Computed values

C2 Si1 W1 in P-4m2, no. 115 by SevenNet-0 (machine-learned potential) (remark: without LO-TO splitting) => highest zone-center phonon frequency 685 cm-1
defect chalcopyrite HgGa2Se4 by DFT (PBEsol) (remark: without LO-TO splitting) => highest zone-center phonon frequency 254 cm-1
dolomite (CaMgC2O6), pressurized to 4 GPa by DFT (PBEsol) (remark: without LO-TO splitting) => highest zone-center phonon frequency 1463 cm-1; vs measured: CaMgC2O6 (R-3) at ambient pressure: highest zone-centre phonon 1441 cm⁻¹ (295 K, Raman)
Mg1 O2 Zn1 in P3m1, no. 156 by DFT-LDA (remark: without LO-TO splitting) => highest zone-center phonon frequency 557 cm-1